Crystal  Symmetry  System  Method  Remark  Result  expt.
Pd  Fm-3m  -  DFT-PBE  -  compression modulus 168 GPa  bulk modulus 195 GPa
rutile stannic oxide  -  +0.8% biaxial strain in the (001) plane  MACE-MPA-0 (machine-learned potential)  without LO-TO splitting  top zone-centre optical mode 693 1/cm  unstrained SnO2 (P42/mnm): highest zone-centre phonon 781 cm⁻¹ (Raman)